DFT results

Calculations on a (1 0 -2) slab of MoTmO4F (space group P2_1/c, No. 14) with r²SCAN+rVV10 (remark: 4f levels left out) yield an ionization energy of 7.96 eV.
With r²SCAN, quasi-harmonic to first order, we obtain for Sc2CuGa8 (space group P4/mmm) a mean linear thermal expansion at 300 K by r2SCAN of 18.1 10⁻⁶/K, a mean Grüneisen parameter at 300 K by r2SCAN of 1.87 and a thermal pressure coefficient at 300 K by r2SCAN of 4.45 MPa/K.
Calculations on Ba2TeF2 (space group P-3m1) with DFT-HSE06 yield a calculated band gap of 3.05 eV.
With DFT-r2SCAN, we obtain for Co2FeTb2 (space group Immm, No. 71) a volume of 18.0 Å³/atom.
With r²SCAN+rVV10, we obtain for ZnPrCa2 (space group I4/mmm, No. 139) an energy of formation of -0.15 eV/atom.
With DFT-r2SCAN, we obtain for Fe4MnSiB2 (space group I4/mcm, No. 140) a shear modulus of 128 GPa and a Young's modulus of 317 GPa.
Calculations on Nb2Cu3O8 (space group P-1, No. 2) with r²SCAN with the gap of HSE06, with independent particles yield a film's extinction coefficient k at 193 nm of 1.18 and a film's refractive index n at 193 nm of 2.65.
Calculations on Zn4SeS3 (space group R3m) with DD-r²SCANH with spin-orbit coupling yield a calculated band gap of 3.17 eV.
With DFT-HSE06, we obtain for Y2O2Te (space group I4/mmm, No. 139) a calculated least direct gap of 3.03 eV and a calculated band gap with spin-orbit coupling of 1.63 eV.
Calculations on Sc2CaTe4 (space group C2/m, No. 12) (temperature: 300) with derived from AMSET without the carriers' screening of phonons (r²SCAN's bands fitted to HSE06's, with spin-orbit coupling), and from the phonons' Boltzmann equation (r²SCAN+rVV10) yield a peak figure of merit with holes at 300 K for the calculated lattice of 0.0236.
With DFT-r2SCAN, we obtain for Cu2InAlS4 (space group I-4) a volume of 19.7 Å³/atom.
With DD-r²SCANH with spin-orbit coupling, we obtain for rock-salt-derived NbMg2N3 (space group C2/m, No. 12) an excess of the least direct gap over the band gap by DD-r2SCANH of 0.41 eV.
Calculations on ZnLi2SiS4 (space group Pc, No. 7) (temperature: 300, mass of: Si, mass: 118.7) with Boltzmann equation in r²SCAN, with Si's mass set to 118.7 yield a share of the lattice thermal conductivity that is tunnelling between modes at 300 K by the Boltzmann equation in r2SCAN, with one element's mass changed of 1.76 %, a share of the heat-carrying phonons' scattering that is by four-phonon collisions at 300 K by the Boltzmann equation in r2SCAN, with one element's mass changed of 9.3 %, a free path beyond which half of the heat is carried at 300 K by the Boltzmann equation in r2SCAN, with one element's mass changed of 107.8 nm, a lattice thermal conductivity along a at 300 K by the Boltzmann equation in r2SCAN, with one element's mass changed of 8.93 W/(m K), a lattice thermal conductivity along b at 300 K by the Boltzmann equation in r2SCAN, with one element's mass changed of 7.79 W/(m K) and a lattice thermal conductivity along c at 300 K by the Boltzmann equation in r2SCAN, with one element's mass changed of 7.99 W/(m K).
With r²SCAN+rVV10, we obtain for Ag2SiTe2Se (space group Cmc2_1, No. 36) a static permittivity of 12.2.
Calculations on Ca3B2O6 (space group Pnnm, No. 58) with DFT-r2SCAN yield a volume of 12.4 Å³/atom. Experiment gives Ca3B2O6 (R-3c) a volume of 11.59 Å³/atom (diffraction).
Calculations on Lu3CdC2 (space group P63/mmc) with DFT-r2SCAN yield a volume of 19.4 Å³/atom.
Calculations on Au5Ag3 (space group Cmmm, No. 65) with Meep, on r²SCAN yield a wire-grid extinction ratio at 193 nm of 12.9 dB and a wire-grid transmittance at 193 nm of 25 %.
Calculations on InAuSe2 (space group I-42m, No. 121) (gap: G0W0, wavelength: 248, thickness: 500) with G₀W₀@r²SCAN yield a calculated band gap by G0W0 to which the spectrum is moved of 2.59 eV.
Calculations on MgNi4O8 (space group R-3m) (temperature: 300, grain: 1) with Boltzmann equation in r²SCAN+U (remark: without scattering by spins) yield a mean lattice thermal conductivity at 300 K by the Boltzmann equation in r2SCAN+U of 32.80 W/(m K), a lattice thermal conductivity in its worst direction at 300 K by the Boltzmann equation in r2SCAN+U of 9.66 W/(m K), a ratio of the best direction's lattice thermal conductivity to the worst's at 300 K by the Boltzmann equation in r2SCAN+U of 4.59 and a mean lattice thermal conductivity in grains of 1 nm at 300 K by the Boltzmann equation in r2SCAN+U of 1.60 W/(m K).
Calculations on PtNdI (space group P-3m1, No. 164) with r²SCAN+rVV10 yield a volume of 31.3 Å³/atom.
Calculations on Sn6CsTe8 (space group Immm, No. 71) with Meep, on r²SCAN+rVV10 yield a wire-grid extinction ratio at 248 nm of 15.6 dB and a wire-grid transmittance at 248 nm of 40 %.
With r²SCAN+rVV10, we obtain for Bi4In4K3 (space group C2/m, No. 12) an energy of formation of -0.32 eV/atom.
With DFT-HSE06, we obtain for Sr3Sn2O7 (space group Cmc21) a calculated least direct gap of 4.30 eV, a density of 5.99 g/cm³ and an energy above competing phases of -1 meV/atom.
With DFT-r2SCAN, we obtain for Zn2AgF5 (space group C2/m, No. 12) a volume of 13.2 Å³/atom.